Simulation summary

Rb2ZrF6 (rubidium hexafluorozirconate) (P-3m1) / rVV10 / lattice constant a: 6.134 Å / lattice constant c: 4.759 Å [lab value: a = 6.16, c = 4.82 Å (X-ray diffraction)]
BaDy2CuO5 (Pnma) / revPBE / lattice constant a: 12.318 Å / lattice constant b: 5.736 Å / lattice constant c: 7.317 Å [lab value: a = 12.206, b = 5.673, c = 7.136 Å (diffraction, on the paper's own axes)]
C15 Cr2Zr (Fd-3m) / vdW-DF3-opt2 / lattice constant a: 7.082 Å [lab value: a = 7.207 Å (C15 Cu2Mg type, high-temperature phase)]
211 MAX phase AlTa2C / revTPSS / lattice constant a: 3.067 Å / lattice constant c: 13.882 Å [lab value: a = 3.07, c = 13.8 Å (MAX phase)]
ZnCr2Se4 (Fd-3m) / r²SCAN-L / lattice constant a: 10.548 Å [lab value: a = 10.494 Å (spinel)]
β-selenium tetrachloride / vdW-DF-cx / lattice constant a: 16.529 Å / lattice constant b: 10.147 Å / lattice constant c: 14.782 Å / cell angle β: 116.61 degrees
Ca3Al2Si3O12 (Ia-3d) / revPBE / lattice constant a: 12.047 Å [lab value: a = 11.851 Å (garnet, 298 K, X-ray diffraction)]
Pb2NbO8Se2Cl (P2_1) / SCAN / lattice constant a: 8.582 Å / lattice constant b: 5.420 Å / lattice constant c: 10.767 Å / cell angle β: 112.05 degrees
Li2ZrF6 (P-31m) / revPBE+D3 / lattice constant a: 5.031 Å / lattice constant c: 4.689 Å [lab value: a = 4.97, c = 4.66 Å]
rutile zinc difluoride / DFT-r2SCAN / lattice constant a: 4.709 Å / lattice constant c: 3.130 Å [lab value: a = 4.72, c = 3.14 Å (rutile)]
B19 PdTi (Pmma) / r²SCAN0 / lattice constant a: 4.511 Å / lattice constant b: 2.829 Å / lattice constant c: 4.854 Å [lab value: a = 4.55 Å (powder, X-ray diffraction, on the paper's own axes)]
SnP2S6 (R3) / DFT-PBE / lattice constant a: 6.143 Å / lattice constant c: 22.555 Å [lab value: a = 5.999, c = 19.424 Å (layered rhombohedral R3, hexagonal setting)]